Computed values

formula & symmetry & system & functional & remark & result & measured \\
\hline
CdGeBrCl$_{5}$ & - & nanosheet & r2SCAN & doubtful & ionization energy 7.8 eV & - \\
tetragonal BaNi2As2 & I4/mmm & (100) surface, 4.2 Å film & PBEsol & doubtful: it includes the strain energy of another functional's geometry & surface energy 1.0 J/m² & - \\
TaTi$_{3}$Si$_{4}$ & Pmmm, orthorhombic & antimony replacing silicon (Sb$_{\mathrm{Si}}$) (site 2 of 2), substituted fraction x = 1/16 & PBE & - & DOS near E$_{F}$ (about ±0.4 eV) 0.589 states/eV per atom & - \\
AlIn$_{3}$P$_{2}$O$_{10}$ & P1, triclinic & - & revPBE+D3(BJ) & doubtful: it includes the strain energy of another functional's geometry & energy relative to the composition-weighted average of In$_{2}$PO$_{5}$ and Al$_{2}$PO$_{5}$ in their P$\bar{1}$ forms 27.85 meV per atom & - \\
SrSi2 & P4332 & (001) surface, 4.9 Å film & PBE+D3(BJ) & - & work function Φ 2.9 eV & - \\
ordered Ga$_{0.2}$Al$_{0.8}$As & Imm2, orthorhombic & (100) face, 4.1 Å slab & HSE06@PBE & doubtful: the k-points may have missed a band edge, or a crossing of bands & CBM depth below vacuum 3.4 eV & - \\
α-PtO$_{2}$ & P$\bar{3}$m1, trigonal & nanosheet, thickness of 2 layers & HSE03 & - & CBM depth below vacuum 5.2 eV & - \\
rock-salt CsCl & Fm$\bar{3}$m, cubic & sulfur replacing chlorine (S$_{\mathrm{Cl}}$), substituted fraction x = 1/16 & PBE & - & net μ$_{spin}$ per cell 1 μ_B & - \\
Ga3AlO6 & R3 & Ge substituting for Ga (site 2 of 3), 16.7% Ge & mBJ & - & theoretical largest eigenvalue gap in the neighborhood of the Fermi level 3.314 eV; theoretical E$_{LUMO}$ − E$_{HOMO}$ 0.213 eV & Al0.5Ga1.5O3 (alloy, monoclinic beta, C2/m): band gap 5.15 eV (film, XPS energy loss onset) \\
tetragonal Be$_4$AgLi$_3$P$_4$ & I4mm, #107 & neutral beryllium on the phosphorus site (site 3 of 3), 24-atom cell, from the pure elements & MACE-MPA-0 (machine-learned potential) & - & formation energy E$_{f}$ 2.0 eV & - \\
Hf$_{2}$ZrS$_{4}$Te$_{2}$ & - & neutral tellurium antisite on the hafnium site (Te$_{\mathrm{Hf}}$) in a sheet, supercell size: 36 atoms & PBE & - & CBM depth below vacuum 4.8 eV & - \\
TiGeSi & C2/c, monoclinic & (001) face, 4.4 Å slab & PBE & - & mean nearest-neighbour (NN) spacing 2.528 Å; slab thickness between the outermost nuclei 2.451 Å; minimum interatomic distance 2.413 Å & - \\
InGa$_{2}$AsSb$_{2}$ & P3m1, trigonal & tin replacing antimony (Sn$_{\mathrm{Sb}}$) (next to 1 Ga and 3 In), substituted fraction x = 1/8 & PBE & - & DOS near E$_{F}$ (about ±0.4 eV) 0.132 states/eV per atom & - \\
In$_{3}$As$_{2}$Sb & P3m1, trigonal & tin replacing antimony (Sn$_{\mathrm{Sb}}$), substituted fraction x = 1/4 & HSE06 & - & theoretical E$_{LUMO}$ − E$_{HOMO}$ 0.000 eV & - \\
Ru & Fm-3m & (111) surface, 13.0 Å film & LDA & - & work function Φ 5.4 eV & Ru (P63/mmc): work function 4.8 eV (approximate) \\
zinc-blende ZnSe & - & (110) face, 8.0 Å slab & PBEsol & - & theoretical E$_{g}$ (direct) 1.902 eV & bulk ZnSe (cubic, F-43m): band gap 2.6 eV \\
TlGaTeS & R3m, rhombohedral & nanosheet, thickness of 2 layers & PBE+D3(BJ) & - & cleavage energy 0.3 J/m² & - \\
ordered Mg$_{0.25}$Zn$_{0.75}$O & Amm2, orthorhombic & (010) face, 7.9 Å slab & WC & - & CBM depth below vacuum 5.8 eV & - \\
NiCuZn2 & Pmmm & (110) surface, 8.4 Å film & vdW-DF-C09 & doubtful: it includes the strain energy of another functional's geometry & surface energy 2.1 J/m² & - \\
MoPt2Si3 & Pmc21 & neutral B interstitial, 24-atom cell & vdW-DF-cx & - & DOS near E$_{F}$ (about ±0.4 eV) 0.306 states/eV per atom & - \\
diamond-cubic Ge & - & - & PBE & - & DOS near E$_{F}$ (about ±0.4 eV) 0.034 states/eV per atom & - \\
MoTe$_{2}$ & - & selenium replacing tellurium (Se$_{\mathrm{Te}}$) in a sheet, substituted fraction x = 1/24 & HSE06@PBE & - & ionization energy 5.0 eV & - \\
Al$_{2}$CS & R$\bar{3}$m, rhombohedral & (11$\bar{2}$0) face, 6.4 Å slab & PBEsol & - & CBM depth below vacuum 4.3 eV & - \\
GeSiCSn & P3m1, trigonal & (11$\bar{2}$0) face, 3.7 Å slab & PBE & - & ionization energy 4.7 eV & - \\